First-principles data

r2SCAN run on cubic RaZrO3 in Pm-3m finished: lattice parameter a = 4.245 Å, ρ_calc = 7.928 g/cm³, average distance from each atom to its closest neighbor = 2.298 Å, average distance d_avg from Zr to the 6 nearest atoms = 2.123 Å
PBEsol run on tetragonal YScIn2N4 in P4mm, -2% biaxial strain in the (001) plane finished: calculated band gap = 0.51 eV
WC run on rhombohedral CuRhS2 in R-3m finished: calculated band gap = 0.63 eV
MS1 run on orthorhombic SrAl in Cmcm (remark: doubtful: it relaxed to a cell whose proportions differ from the given one's by over 8%) finished: heat of formation = -0.22 eV/atom
r2SCAN run on cubic IrRhAl2 in Fm-3m finished: heat of formation = -1.11 eV/atom
r2SCAN run on monoclinic Sc4Se4TeS in C2/m finished: m_e* = 0.49 m0
PBEsol run on FrTl2NbSe2S2 in Fmm2 finished: heat of formation = -0.77 eV/atom
optB88-vdW run on HfZrMoAu in F-43m finished: cell volume per atom = 19.0 Å³/atom
r2SCAN run on InGa6P7 in R3m, at 6 GPa finished: lattice parameter a = 3.816 Å, c-axis length = 65.71 Å, ρ_calc = 4.508 g/cm³, average distance from each atom to its closest neighbor = 2.322 Å, shortest Ga–neighbor distance in the first coordination shell = 2.299 Å, longest center-to-vertex distance in the Ga coordination polyhedron = 2.329 Å
PBEsol+D3(BJ) run on trigonal NaHgInBr6 in P312 finished: calculated band gap = 1.73 eV
rVV10 run on trigonal WHfSe3Te in P3m1 finished: incompressibility = 40 GPa
PBEsol run on fct FePt finished: magnetization M = 1.60 μ_B/atom [expt.: net moment 1.7 μB/atom]
PBEsol run on tetragonal FeNi2MgN in P4/mmm (remark: without LO-TO splitting) finished: top zone-centre optical mode = 656 cm⁻¹
r2SCAN run on monoclinic Mg2HfO4 in C2/m, -1.5% biaxial strain in the (100) plane finished: static k value = 12.3
r2SCAN run on orthorhombic MnPd2PtO6 in Cmmm, -0.75% biaxial strain in the (001) plane finished: longest center-to-vertex distance in the O coordination polyhedron = 2.143 Å, (001) out-of-plane strain = 1.009 %
HSE06+D3(BJ) run on triclinic As3PO4F4 in P1 finished: G_Hill = 5.37 GPa, Hill Young's modulus E_H = 14.18 GPa, ω_max(Γ) of the simulation cell = 912.7 cm⁻¹, mixing energy relative to AsOF and POF in the Cc structure = -2.333 meV/atom, Voigt-Reuss-Hill Poisson ratio ν_VRH = 0.319
PBEsol run on monoclinic BeMg3S4 in Cm finished: transverse sound velocity v_t of the polycrystalline aggregate = 3.278 km/s, Θ_D (elastic) = 402.1 K
PBEsol run on tetragonal CaPtBN in P4/nmm finished: ρ_calc = 8.078 g/cm³, average distance from each atom to its closest neighbor = 1.841 Å, lattice parameter a = 3.749 Å, c-axis length = 7.606 Å, average nearest-neighbor distance at the 4-coordinate Pt site = 2.251 Å
N12 run on rhombohedral Hf2RuAl3 in R-3m finished: cell volume per atom = 16.5 Å³/atom
AM05 run on tetragonal GeTe2 in I4/mcm (remark: doubtful) finished: DOS near E_F (about ±0.4 eV) = 0.321 states/eV per atom
PET-MAD-S 1.6 (machine-learned potential) run on orthorhombic HfIrCu in Cmcm, -0.75% biaxial strain in the (010) plane finished: cell volume per atom = 15.9 Å³/atom
EAM (force field) run on Ag5Cu3 in P4/mmm finished: incompressibility = 116 GPa
optB86b-vdW run on hexagonal TiPdAl in P-62m finished: cell volume per atom = 15.4 Å³/atom
HSE06 run on orthorhombic Ga3AlPAs3 in Pmm2, +1.5% uniaxial strain along [010] finished: calculated E_g^dir = 1.761 eV